HSE06@PBE predicts that HfSiC2 [P63mc] ((0001) biaxial strain, ε = -1.5%) has a calculated smallest direct gap of 1.500 eV. HSE06 predicts that a sheet of GeSc2Te4 (+0.8% uniaxial strain along a shortest lattice vector) has a calculated smallest direct gap of 1.665 eV. PBEsol predicts that rutile SnO2 [P42/mnm] (+0.8% uniaxial strain along [001]) (remark: doubtful) has a calculated smallest direct gap of 0.951 eV. As measured, SnO2 (P42/mnm) has a band gap of 3.5 eV (n-type electrode). HSE06@PBE gives In3GaSe2S2 [P3m1] ((0001) biaxial strain, ε = -3%) a calculated smallest direct gap of 1.833 eV. PBE0 predicts that Ga2TeSe [P-3m1] (-1.5% uniaxial strain along [1-100]) has a calculated smallest direct gap of 1.927 eV. Experimentally, GaTe0.5Se0.5 (alloy, monoclinic, C2/m) has a band gap of 1.8 eV (nanostructure, photoluminescence). GW (G0W0 from PBE) predicts that AuI (gold(I) iodide) [P42/ncm] has a calculated smallest direct gap of 2.700 eV. GLLB-SC gives Y3NbO7 [Cmmm] (at 20 GPa) a calculated smallest direct gap of 5.022 eV. PBE predicts that monoclinic hafnium oxide has a calculated smallest direct gap of 4.147 eV. As measured, it has a smallest direct gap of 5.61 eV (monoclinic, powder, 300 K, diffuse reflectance). rVV10 predicts that GeSc2Sb2Te7 [P3m1] has a calculated smallest direct gap of 0.527 eV. HSEsol predicts that In3Ga2AlSb6 [C222] has a calculated smallest direct gap of 0.494 eV. HSE06 gives a sheet of ZrSnS4 a calculated smallest direct gap of 1.856 eV. LDA predicts that Ba2ScTaO6 [Fm-3m] has a calculated smallest direct gap of 3.067 eV. Measurements on it find a band gap of 4.66 eV (powder, diffuse reflectance). GLLB-SC predicts that MgZnSc4O8 [F-43m] (under uniaxial strain of +2.4% in the [001] direction) has a calculated smallest direct gap of 6.498 eV. PBEsol predicts that β-K2Hg3Ge2S8 (under uniaxial strain of +3% in the [100] direction, other dimensions fixed) has a calculated smallest direct gap of 2.054 eV. HSEsol gives rutile titanium dioxide [P42/mnm] (at 7.5 GPa) a calculated smallest direct gap of 3.260 eV. Experimentally, TiO2 (rutile, P42/mnm) at ambient pressure has a smallest direct gap of 3.2 eV. HSE06@PBE predicts that t-zirconia (at 4 GPa) has a calculated smallest direct gap of 6.166 eV. When ZrO2 (tetragonal, P42/nmc) is measured, the smallest direct gap is 5.87 eV (film, nanostructure, 5 nm layers in Al2O3 nanolaminate, Al2O3 absorption subtracted, optical transmission and reflection). PBE gives ZnV2O6 [C2/m] (+2.4% biaxial strain in the (100) plane) (remark: doubtful: this method may have relaxed the cell to another structure than the given one) a calculated smallest direct gap of 2.383 eV. AM05 predicts that SnAsO3 [Fm-3m] has a calculated smallest direct gap of 1.011 eV. PBE0@PBE predicts that Sn4S5Se3 [Cm] (-1% biaxial strain in the (001) plane) has a calculated smallest direct gap of 1.876 eV. Experimentally, unstrained SnS1.25Se0.75 (alloy, P-3m1) has an optical gap of 1.71 eV (300 K, piezoreflectance). PBEsol gives a nanosheet of ordered W0.5Mo0.5S2 (+6% in-plane uniaxial strain perpendicular to the shortest lattice vector) a calculated smallest direct gap of 1.533 eV. PBEsol predicts that Tl2SiF6 (thallium hexafluorosilicate) [Fm-3m] has a calculated smallest direct gap of 4.785 eV. PBE0@PBE predicts that ordered Ge0.25Si0.75O2 [Immm] (under +4.5% shear between [010] and [100]) has a calculated smallest direct gap of 6.644 eV. PBEsol predicts that Cd3MgSe3Te [P3m1] (+1.5% uniaxial strain along [11-20], other dimensions held) has a calculated smallest direct gap of 0.551 eV. HSE06 predicts that 4H-zinc sulfide [P63mc] ((0001) biaxial strain, ε = -0.75%) has a calculated smallest direct gap of 3.215 eV. In experiments on unstrained ZnS (4H, P63mc), the band gap is 3.85 eV.